DFT results

SevenNet-l3i5 (machine-learned potential) predicts that Ta<sub>2</sub>NbPO<sub>10</sub> (space group Pmm2) has a formation energy of -2.29 eV/atom. DFT (PBE) predicts that rutile HfO<sub>2</sub> has a lattice constant a of 4.881 Å, a lattice constant c of 3.238 Å, a density of 9.064 g/cm³ and a mean distance to the nearest neighbour of 2.104 Å. When HfO2 (phase not stated) is measured, the density is 10.108 g/cm³ (X-ray diffraction). CHGNet 0.3.0+D3(BJ) (machine-learned potential) predicts that Hf2SSe3 (space group P-3m1) (+2% biaxial strain in the (0001) plane, other dimensions held) has an energy relative to the unstrained cell of 4.368 meV/atom and a mean in-plane stress, positive in tension of 1.537 GPa. MACE-MPA-0 (machine-learned potential) predicts that LiO (space group P4<sub>2</sub>/mmc) (remark: without LO-TO splitting) has a highest zone-center phonon of 620 cm-1. In the lab, LiO (P63/mmc) shows a highest zone-centre phonon of 790 cm⁻¹ (powder, Raman). DFT (PBE) gives LuSr2VO6 (space group P4/mmm) a density of 6.086 g/cm³, a mean distance to the nearest neighbour of 2.138 Å, a lattice constant a of 4.123 Å, a lattice constant c of 7.980 Å and a mean distance from the Lu site to its 6 nearest neighbours of 2.111 Å. PBE+D3(BJ) predicts that VPtTe<sub>4</sub> (space group P2/m) has a density of 8.477 g/cm³, a mean distance to the nearest neighbour of 2.694 Å, a lattice constant a of 5.637 Å, a lattice constant b of 3.839 Å, a lattice constant c of 6.848 Å and a β of the conventional cell of 90.74 °. DFT (PBE) gives w-BN (+1.5% (0001) biaxial strain) (remark: without LO-TO splitting) a highest zone-center phonon of 1097 cm-1. Experimentally, unstrained BN (hexagonal, AA' stacking, P63/mmc) has a highest zone-centre phonon of 1367 cm⁻¹ (infrared spectroscopy). DFT (PBEsol) gives 2H-GaAs (uniaxially strained by -1.6% along [1-100]) a lattice constant a of 3.968 Å, a lattice constant c of 6.624 Å, a density of 5.262 g/cm³, a mean distance to the nearest neighbour of 2.445 Å, a shortest distance from As to its first shell of neighbours of 2.445 Å and a longest distance from As to its first shell of neighbours of 2.470 Å. When unstrained GaAs (F-43m) is measured, the density is 5.32 g/cm³ (semi-insulating). When unstrained GaAs (P63mc) is measured, a = 3.989, c = 6.564 Å (powder). DFT (PBE) gives Cd<sub>2</sub>ZnS<sub>2</sub>Se (space group P3m1) (+1.5% (0001) biaxial strain) a hole mass (harmonic mean over directions) of 0.324 m_e. HSE06 hybrid DFT gives ZnGeN<sub>2</sub> (space group P3m1) (keeping the ZnSiN<sub>2</sub> lattice) a computed smallest direct gap of 0.726 eV. In the lab, unstrained ZnGeN2 (Pna21) shows a band gap of 3.2 eV. HSE06@PBE gives CaSO<sub>4</sub> (space group F-43m) (uniaxially strained by +0.5% along [001]) a computed band gap of 6.68 eV. r2SCAN meta-GGA gives Pb2BiVO6 (space group P4/mmm) (at 12 GPa) (remark: not the ground state) a spin polarisation near the Fermi level of 81.92 % and a largest spin moment on one atom of 0.903 μB. DFT (PBEsol) predicts that InGa6AlN8 (space group Cm) (-3% uniaxial strain along [100]) has a lattice constant a of 21.04 Å, a lattice constant b of 3.234 Å, a lattice constant c of 5.596 Å, a density of 6.042 g/cm³, a mean distance to the nearest neighbour of 1.929 Å and a shortest distance from Ga to its first shell of neighbours of 1.885 Å. SevenNet-l3i5 (machine-learned potential) predicts that Ge<sub>2</sub>SeTe (space group R-3m) has a formation energy of -0.14 eV/atom. MACE-MPA-0 (machine-learned potential) gives ZnV<sub>2</sub>O<sub>6</sub> (space group C2) (+0.75% (001) biaxial strain) an energy relative to the unstrained cell of 0.496 meV/atom and a mean in-plane stress, positive in tension of 0.717 GPa. DFT (PBE) gives ferroelectric LiNbO<sub>3</sub> (space group R3c) a computed band gap of 3.53 eV. As measured, LiNbO3 (R3c) has a band gap of 4.0 eV (approximate). DFT (PBEsol) predicts that an atomically thin sheet of CoCrS<sub>2</sub>Cl<sub>2</sub> has a largest spin moment on one atom of 2.610 μB. r2SCAN+rVV10 gives Sn<sub>3</sub>SiO<sub>8</sub> (space group Pmmm) (+2% (010) biaxial strain) a hole mass (harmonic mean over directions) of 2.104 m_e. DFT (PBE) predicts that cubic HgF<sub>2</sub> has a lowest optical phonon at the zone centre (negative if imaginary) of 164.9 cm⁻¹ and a birefringence (extraordinary less ordinary index) of 0.000. DFT (PBEsol) gives ReFe<sub>3</sub>N (space group Pm-3m) a volume of 10.5 Å³/atom. MEAM (force field) gives MnCoNi<sub>2</sub> (space group Pmmm) (uniaxially strained by +1.5% along [010]) an energy relative to the unstrained cell of 1.068 meV/atom and a uniaxial stress, positive in tension of 2.046 GPa. MS2 gives rock-salt HoAs (remark: doubtful: the cell isn't fully relaxed) a density of states within about 0.2 eV of the Fermi level of 2.440 states/eV per atom, a mean Fermi velocity of 1.280 10⁵ m/s, a spin polarisation near the Fermi level of -89.48 % and a largest spin moment on one atom of 3.632 μB. rev-vdW-DF2 gives Ge2Sb2Te5 (space group Cm) a volume of 32.6 Å³/atom. PET-MAD-S 1.6 (machine-learned potential) predicts that InTl<sub>3</sub>C<sub>3</sub> (space group P-6m2) has a bulk modulus of 68 GPa.